Calculated properties

Formula & Symmetry & Case & Functional & Remark & Calculated electronic band gap [eV] & lab value \\
\hline
SnY$_2$Te$_4$ & C2/m & - & DD-RSH-CAM & - & 0.92 & - \\
Zn3In2O6 & R3m & +3% biaxial strain in the (0001) plane & optB88-vdW & - & 0.71 & unstrained Zn3In2O6 (lamellar, wurtzite-type ZnO slabs interspersed with InO3 lamella, R-3m): band gap 2.6 eV \\
Zn$_3$Hg$_3$Se$_3$STe$_2$ & Cm & - & DFT-LDA & - & 0.00 & - \\
AlGa$_4$InN$_6$ & P3m1 & - & PBEsol+D3(BJ)+SOC & - & 1.01 & - \\
AuInSn2 & P4mm & - & HISS+SOC & doubtful: it relaxed to a cell whose proportions differ from the given one's by over 8% & 0.00 & - \\
LaCuO2 & P63/mmc & +1% biaxial strain in the (0001) plane & PBE0 & - & 4.60 & - \\
InRh$_3$ & Pm$\bar{3}$m & at the lattice parameters of Pt$_3$In & hybrid DFT (HSE06) & - & 0.00 & - \\
Mo$_2$Si & I4/mcm & - & hybrid DFT (HSE06) & - & 0.00 & - \\
Pd$_3$ZrSc$_2$ & P4/mmm & - & r2SCAN+SOC & - & 0.00 & - \\
delta-GaSe & - & ε_[11$\bar{2}$0] = +1%, uniaxial & HSE06+D3(BJ) & - & 1.77 & GaSe (P63mc): band gap 3.5 eV (film, 1 layer, 77 K, scanning tunnelling spectroscopy) \\
Mn$_2$Cd$_2$SeTe$_3$ & P3m1 & at the lattice parameters of Cd$_2$Zn$_2$SeTe$_3$ & DFT-LDA & - & 0.00 & - \\
Hg$_2$PbSrO$_2$S$_2$ & P3m1 & - & HSE03 & - & 1.88 & - \\
Ca2SSe & P4/mmm & - & DFT (r2SCAN) & - & 2.64 & - \\
Cu$_2$AgKBr$_4$ & I222 & - & hybrid DFT (HSE06) & - & 3.12 & - \\
ZrLiRbF$_6$ & P312 & at the lattice parameters of RbLiTiF$_6$ & DD-r2SCANH+SOC & - & 13.47 & - \\
Ga2SbP & P-4m2 & - & r2SCAN+D3(BJ)-ATM & - & 0.53 & - \\
Mn2GeS4 & I-42m & - & vdW-DF-cx & - & 0.90 & - \\
AgBO$_2$ & I$\bar{4}$2d & - & hybrid DFT (HSE06) & - & 2.91 & - \\
MgSc$_2$O$_4$ & R3m & - & ωB97X & - & 9.75 & - \\
ZnBe$_3$S$_2$Se$_2$ & R3m & under biaxial strain of -3% in the (0001) plane & B1WC & - & 2.21 & - \\
BiCaAsO$_6$ & P312 & - & DD-r2SCANH & - & 4.31 & - \\
MgBaO$_2$ & P4/nmm & at a pressure of 12 GPa & mBJ & - & 4.24 & - \\
Al$_2$GaN$_3$ & I$\bar{4}$m2 & at a pressure of 1.5 GPa & RS-DDH & - & 4.90 & Al2GaN3 (alloy, P63mc): band gap 4.87 eV (film, optical transmittance and reflectance) \\
Zn$_2$Mo & R$\bar{3}$m & at the lattice parameters of MoPd$_2$ & hybrid DFT (HSE06) & - & 0.00 & - \\
HgTa$_3$ & Pm$\bar{3}$n & - & DFT-LDA & - & 0.00 & - \\
LaSb2O4I & P4/mmm & - & hybrid DFT (HSE06) & - & 1.32 & - \\
CuCaBa & P4/nmm & at the lattice parameters of BaCaZn & DFT (r2SCAN) & - & 0.00 & - \\
Ca6AgAuIn4 & I4/mmm & - & r2SCAN+D3(BJ)-ATM & - & 0.00 & - \\
TlSbF$_4$ & C2 & +2% biaxial (001) strain at constant perpendicular cell length & hybrid DFT (HSE06) & - & 5.47 & - \\
AlCu$_2$BaS$_4$ & I$\bar{4}$2m & - & MS-PBEl & - & 0.00 & - \\
GaAuYMg & F$\bar{4}$3m & ε_[110] = +1%, uniaxial & DFT (r2SCAN) & - & 0.00 & - \\
NbZrSr$_2$O$_6$ & Pm & at the lattice parameters of Sr$_2$ZrTiO$_6$ & DFT (r2SCAN) & - & 0.00 & - \\